PBEsol predicts that NbMoCN [P3m1] has a product of resistivity and electron mean free path, averaged over directions of 20.76 10⁻¹⁶ Ω m², a (ρλ)_ab of 20.33 10⁻¹⁶ Ω m², a ρλ product along [001] of 21.69 10⁻¹⁶ Ω m², a ν_H of 0.244, a longitudinal sound velocity v_l (polycrystalline) of 8.545 km s⁻¹ and a shear sound speed (polycrystalline) of 4.971 km s⁻¹.
As measured, GaP (F-43m) has a thermal conductivity of 100 W/(m K) (300 K). PET-MAD-S 1.6 (machine-learned potential) gives gallium phosphide an average κ_L at room temperature of 98.31 W/(m·K) and an isotopically pure lattice thermal conductivity κ_pure at room temperature, averaged over x, y and z of 107.6 W/(m·K).